Computed values

Task: estimate the PBEsol result for Ag3Te4V (space group P-43m).
Answer: formation energy per atom -0.10 eV atom⁻¹

Q: What does PBEsol give for O8SiSn3 (space group P-4m2) (external pressure of 2.5 GPa)?
A: The lowest optical phonon frequency at Γ (imaginary shown as negative) is -224.2 1/cm.

Task: estimate the r²SCAN+D3(BJ)-ATM result for barium zinc oxysulfide (space group P63mc).
Answer: cell volume per atom 21.2 Å^3/atom
Measurements on BaZnOS (Cmcm) find a volume of 19.47 Å³/atom (240 K, diffraction).

Task: estimate the HISS+SOC result for GePTa2 (space group Pc).
Answer: cell volume per atom 16.4 Å^3/atom

Q: What does PBEsol give for AsFSrZn (space group P4/nmm)?
A: The formation energy per atom is -1.91 eV atom⁻¹.

Task: estimate the PBEsol result for BaPtZr (space group P4/nmm).
Answer: formation energy per atom -0.66 eV atom⁻¹

Q: What does B3LYP+SOC give for Mg2Hg2Te3Se (space group Fmm2)?
A: The cell volume per atom is 34.1 Å^3/atom.

Q: What does r2SCAN give for V2Mn (space group I4/mmm) (-1.5% biaxial strain in the (110) plane) (remark: without LO-TO splitting)?
A: The ω_max(Γ) is 379 1/cm.

Task: estimate the revPBE0+SOC result for Ca6HfO8 (space group Fm-3m).
Answer: computed bandgap energy 6.62 eV

Task: estimate the optB88-vdW result for Br6CdGeLi2 (space group R3).
Answer: cell volume per atom 26.6 Å^3/atom

Task: estimate the PET-OMAD-S (machine-learned potential) result for CsGeH3 (space group R3m).
Answer: formation energy per atom -0.18 eV atom⁻¹

Q: What does PET-OMAD-S (machine-learned potential) give for Ag2LaLi (space group R-3m)?
A: The shear modulus (VRH average) is 14.66 GPa, the isotropic Young's modulus in the Voigt–Reuss–Hill (VRH) scheme is 40.02 GPa, the second-order elastic constant C11 is 66.75 GPa, the second-order elastic constant C12 is 41.08 GPa, the second-order elastic constant C13 is 37.41 GPa and the second-order elastic constant C33 is 79.00 GPa.